InSbTe₃, freestanding sheet, biaxially strained in plane by -1.5% by r2SCAN meta-GGA => conduction band minimum below the vacuum level 4.99 eV
Rb6SbPTe8 (Amm2) by PET-OMat-S (machine-learned potential) (remark: without LO-TO splitting) => ω_max(Γ) 336 cm^-1
CuCl (Pm-3m) by GFN1-xTB (tight binding) => calculated bandgap 0.77 eV; vs measured: CuCl (γ, cubic): band gap 3.4 eV (direct, at low temperature)
TaNbRu₂ (P4mm, no. 99), +3% (110) biaxial strain by r2SCAN+D3(BJ)-ATM => DOS near E_F (about ±0.4 eV) 0.746 states/eV per atom
beta-silicon carbide, under uniaxial strain of +1.5% in the [110] direction by Vashishta (force field) (remark: without LO-TO splitting) => ω_max(Γ) 889 cm^-1; vs measured: unstrained SiC (3C (zinc blende), F-43m): highest zone-centre phonon 797.5 cm⁻¹ (292 K, FTIR reflectance)
copper indium diselenide (P-4m2, no. 115), external pressure of 1 GPa by DFT (PBEsol) (remark: without LO-TO splitting) => ω_max(Γ) 214 cm^-1; vs measured: CuInSe2 (I-42d) at ambient pressure: highest zone-centre phonon 212 cm⁻¹ (unpolarised far-infrared reflectivity)
ScYAl₂O₆ (Imm2, no. 44) by DFT (PBEsol) (remark: without LO-TO splitting) => ω_max(Γ) 756 cm^-1
germanium dioxide (C2/c, no. 15) by DFT (PBEsol) => average electron effective mass 0.47 m₀
lead bromide, freestanding sheet by r2SCAN meta-GGA => conduction band minimum below the vacuum level 4.09 eV
PZT 50/50 (Pmm2, no. 25), -2.4% (010) biaxial strain by HSE06 hybrid DFT => calculated bandgap 3.62 eV
IrSi (F-43m), at 12 GPa by r2SCAN meta-GGA => DOS near E_F (about ±0.2 eV) 0.325 states/eV per atom, average Fermi velocity 9.360 10⁵ m/s
α′-FeCo by DFT (PBE) (remark: doubtful: it includes the strain energy of another functional's geometry) => ΔE_f -0.05 eV/atom
ReAg2Cl6 (R-3) by DFT-LDA (remark: not the ground state) => largest on-site spin moment 2.171 Bohr magnetons
Cr₃Fe₃Sn₂ (P-6m2, no. 187) by PET-OMat-S (machine-learned potential) => ΔE_f 0.20 eV/atom
NiSn₄ (Ccce, no. 68) by r2SCAN meta-GGA => ΔE_f -0.02 eV/atom
FeRu (P4/nmm, no. 129), +3% (001) biaxial strain by DFT (PBEsol) => lattice constant a 2.778 Å, c 12.84 Å, ρ 10.52 g/cc, ⟨d_NN⟩ 2.498 Å, shortest Fe–neighbor distance in the first coordination shell 2.406 Å, longest Fe–neighbour distance in the first coordination sphere 2.972 Å
Mg₃Hg₅Se₂Te₆ (R3m, no. 160) by PET-OMat-S (machine-learned potential) (remark: without LO-TO splitting) => ω_max(Γ) 254 cm^-1
L12 Pt₃In, (111) biaxial strain, ε_∥ = +1.6%, ε_⊥ = 0 by r2SCAN meta-GGA => density of states at the Fermi energy 0.779 states/eV per atom, average Fermi velocity 4.001 10⁵ m/s
InGaAs2 (P3m1), +0.75% biaxial strain in the (11-20) plane by PET-MAD-S 1.6 (machine-learned potential) => strain-induced change in total energy 1.081 meV atom⁻¹, average in-plane stress (tensile positive) 0.897 GPa
1T-tin diselenide (P-3m1, no. 164) by PBE+D3(BJ) => lattice constant a 3.840 Å, c 6.008 Å, ρ 5.988 g/cc, ⟨d_NN⟩ 2.730 Å; vs measured: a = 3.811 Å (CdI2 type (C6)), density 6.01 g/cm³ (trigonal)
Ca₄SbNbS₈ (C2/m, no. 12) by DFT (PBE) => ρ 3.011 g/cc, ⟨d_NN⟩ 2.570 Å, lattice constant a 15.23 Å, unit cell dimension b 5.013 Å, c 9.726 Å, conventional-cell β 110.3 deg
NbZrV₂Si₄ (Pmm2, no. 25) by DFT (PBEsol) => lattice constant a 3.542 Å, unit cell dimension b 7.171 Å, c 4.673 Å, ρ 5.573 g/cc, ⟨d_NN⟩ 2.513 Å
1T-platinum diselenide, -3% (0001) biaxial strain by PBE+D3(BJ) => lowest optical phonon frequency at Γ (imaginary shown as negative) 166.6 cm^-1
L12 PdFe₃, FM ordering by r2SCAN+rVV10 => DOS near E_F (about ±0.4 eV) 0.896 states/eV per atom, electron spin polarization in an energy window around E_F -73.51 %, largest on-site spin moment 3.030 Bohr magnetons
phosphorus pentafluoride (P6₃/mmc, no. 194), shear strain of +6.75% between the [1-100] and [0001] directions by DFT-LDA => calculated bandgap 7.33 eV
titanium arsenide (P6₃/mmc, no. 194), under uniaxial strain of -1.5% in the [1-100] direction by DFT (PBE) => volume per atom 17.4 Å³ per atom
SnGeO₄ (P321, no. 150) by r2SCAN meta-GGA => hole effective mass (harmonic mean over directions) 1.558 m₀
NaYbS₂ (R-3m, no. 166) by DFT (PBE) => average electron effective mass 0.53 m₀
SbB₇N₈ (P-6m2, no. 187), same cell size and shape as AlB₇N₈ by r2SCAN+D3(BJ) => ⟨d_NN⟩ 1.502 Å, average of the 3 shortest interatomic distances from the Sb site 1.502 Å
HfTaC2 (P-4m2) by DFT (PBEsol) => lowest optical phonon frequency at Γ (imaginary shown as negative) 126.2 cm^-1
Li2TaNbO6 (C2), +1.5% uniaxial strain along [010], other dimensions held by DFT (PBE) => calculated smallest direct gap 3.854 eV
TiMoTe4, sheet by DFT (PBEsol) (remark: doubtful) => vacuum work function 5.01 eV